Computed values

Measurements on La (Fm-3m) find a volume of 37.13 Å³/atom (diffraction). Calculations on La in Im$\bar{3}$m, cubic with SCAN yield a mean atomic volume of 38 Å³/atom.
Calculations on NiZnInAs in P3m1, trigonal with PBE yield a formation energy from the elements of -0.1 eV/atom.
With PBEsol, we obtain for SiAl2 in I4/mmm a mean atomic volume of 15 Å³/atom.
Calculations on WVC$_2$ in Pmm2, orthorhombic with PBE yield a density of states within about 0.2 eV of the Fermi energy of 0.724 states/eV per atom and an average Fermi velocity of 3.020 10⁵ m/s.
Calculations on Ga8P5As3 in Pm with GFN1-xTB (tight binding) yield a lowest ω$_{opt}$(Γ) (< 0 if imaginary) of 58.10 cm^-1.
With PBEsol, we obtain for Au3Bi2 in P-3m1 a mean atomic volume of 24 Å³/atom.
Calculations on BaGa2 in P6/mmm (on the lattice of CaGa2) with PBEsol yield a computed E$_{gap}$ of 0.0 eV.
With MACE-MPA-0 (machine-learned potential), we obtain for AgTlTe in Pnma, orthorhombic a B$_0$ of 31 GPa.
With PBEsol, we obtain for VCo2Ge in Fm-3m (at 8 GPa) a lattice constant a of 5.628 Å, a theoretical density of 8.998 g/cm3 and an average nearest-neighbour interatomic distance of 2.437 Å.
With PBEsol, we obtain for CdMg4Se5 in I-4m2 a theoretical density of 3.780 g/cm3, an average nearest-neighbour interatomic distance of 2.577 Å, a lattice constant a of 4.227 Å, a cell parameter along the c axis of 29.72 Å and an avg. NN distance at the Mg site (4 neighbors) of 2.572 Å.
With HSE06@PBE, we obtain for MgZn$_2$S$_2$Se in P3m1, trigonal ((0001) biaxial strain, ε = -1.5%) a computed E$_{gap}$ of 2.6 eV.
Calculations on HfTiSi$_2$ in R$\bar{3}$m, rhombohedral with PET-OMAD-S (machine-learned potential) yield a mean atomic volume of 17 Å³/atom.